Within GGA-PBE, tetragonal Cu3Os2Ti3 (space group P4/mmm) is found to have an enthalpy of formation of -0.36 eV/atom.
hexagonal InMgGd (space group P-62m) was studied in r2SCAN meta-GGA, where its enthalpy of formation equals -0.48 eV/atom.
Within GGA-PBEsol, orthorhombic WMg3N4 (space group Cmcm) is found to have an enthalpy of formation of -0.91 eV/atom.
rhombohedral RhLaTe (space group R3m) was studied in r2SCAN meta-GGA, where its enthalpy of formation equals -1.27 eV/atom.
In experiments on IrGe (Pnma), the formation enthalpy is -66.2 kJ/mol (by direct synthesis calorimetry). Within r2SCAN meta-GGA, IrGe (space group Pnma) (no spin) is found to have an enthalpy of formation of -0.34 eV/atom.
Within r2SCAN meta-GGA, hexagonal CuK3C4 (space group P63/mmc) is found to have an enthalpy of formation of 0.21 eV/atom.
hexagonal Al3RuGd2 (space group P63/mmc) was studied in GGA-PBE, where its enthalpy of formation equals -0.59 eV/atom.
monoclinic Hg3Tl2Se3S (space group C2) was studied in r2SCAN+rVV10, where its enthalpy of formation equals -0.33 eV/atom.